First-principles data

LDA predicts that La2FeAlO6 [I4/m] has a net magnetization of 0.47 Bohr magnetons per atom.
PBEsol predicts that Co2PtNi [P4/mmm] has a net magnetization of 1.16 Bohr magnetons per atom.
PBE predicts that Cr2AlNbSe6 [R3] has a net magnetization of 0.40 Bohr magnetons per atom.
PBE gives Y2Mn12P7 [P-6] a net magnetization of 0.76 Bohr magnetons per atom.
PBEsol gives PdPtNi2 [R-3m] a net magnetization of 0.51 Bohr magnetons per atom.
LDA predicts that FeNi [R-3m] has a net magnetization of 1.44 Bohr magnetons per atom. In experiments on Fe0.5Ni0.5 (alloy, Fm-3m), the saturation moment per atom is 1.69 μB (experimental value quoted from Swartzendruber et al.).
PBEsol gives iron carbonate (FeCO3) [R-3c] (P = 5 GPa) a net magnetization of 0.80 Bohr magnetons per atom.
LAK gives lithium iron arsenide (LiFeAs) [P4/nmm] a net magnetization of 0.76 Bohr magnetons per atom.
PBEsol gives Mn3NiN [P4/mmm] a net magnetization of 0.92 Bohr magnetons per atom.
PBEsol gives FePtPdNi [Pmmm] ((100) plane strained biaxially by +2.4%, remaining dimensions unchanged) a net magnetization of 1.18 Bohr magnetons per atom.
PBE+U gives CaV4O7 [C2/c] a net magnetization of 0.67 Bohr magnetons per atom.
PBEsol predicts that Ti5VO10 [Amm2] has a net magnetization of 0.29 Bohr magnetons per atom.
PBE predicts that NbMoO5 [Amm2] (-1.5% biaxial strain in the (001) plane) (remark: doubtful) has a net magnetization of 0.04 Bohr magnetons per atom.
PBEsol gives lanthanum ferrite (LaFeO3) [Pnma] a net magnetization of 0.58 Bohr magnetons per atom. Experimentally, it has a saturation moment per atom of 0.0088 μB (orthorhombic perovskite, single crystal, in a saturating field, weak ferromagnetic moment of canted antiferromagnet).
PBEsol predicts that Li6CoSn2 [P-62m] has a net magnetization of 0.09 Bohr magnetons per atom.
SCAN gives TaVSe5 [P2/m] a net magnetization of 0.10 Bohr magnetons per atom.
r2SCAN+rVV10 predicts that VSnSe4 [P-3m1] (+2.25% biaxial strain in the (0001) plane) has a net magnetization of 0.19 Bohr magnetons per atom.
HSE03 gives KTi2TaO6 [P4mm] (P = 5 GPa) (remark: not the ground state) a net magnetization of 0.19 Bohr magnetons per atom.
PBE+D3(BJ) predicts that V4S3Se2Te3 [P3m1] has a net magnetization of 0.27 Bohr magnetons per atom.
PBE+U gives CaLuMn2O6 [Pmc21] a net magnetization of 0.70 Bohr magnetons per atom.
r2SCAN gives TiNbCo4 [Pmma] (remark: doubtful) a net magnetization of 0.89 Bohr magnetons per atom.
PBEsol gives Pt2NiCu3 [P-3m1] (+1% biaxial strain in the (0001) plane) a net magnetization of 0.15 Bohr magnetons per atom.
PBE gives ScFe4Ni5Al2 [P4/mmm] a net magnetization of 0.86 Bohr magnetons per atom.
rSCAN gives W3VSe4Te4 [P3m1] a net magnetization of 0.08 Bohr magnetons per atom.
PBE predicts that Re4Co3B4 [P4/mbm] has a net magnetization of 0.03 Bohr magnetons per atom.
PBE predicts that bismuth chromite (BiCrO3) [R32] (ε = -3% along [0001], all other strain components zero) has a net magnetization of 0.60 Bohr magnetons per atom. Experiment gives unstrained BiCrO3 (C2/c) a saturation moment per atom of 0.01 μB (in a saturating field, approximate weak net moment of antiferromagnet, below 120 K).
LDA predicts that MnTaPSb [P3m1] (P = 2 GPa) has a net magnetization of 0.43 Bohr magnetons per atom.
PBE gives Fe4Ta2O9 [P-3c1] a net magnetization of 1.07 Bohr magnetons per atom.
PBEsol gives Ru4CoNiAl6 [Cmmm] ((001)-plane biaxial strain: -1%) a net magnetization of 0.04 Bohr magnetons per atom.
PBE predicts that a 2D form of ScFeCl6 has a net magnetization of 0.62 Bohr magnetons per atom.
PBE gives FeNiF4 [Cmmm] a net magnetization of 1.00 Bohr magnetons per atom.
AM05 gives CoRuCu4 [P4/mmm] a net magnetization of 0.47 Bohr magnetons per atom.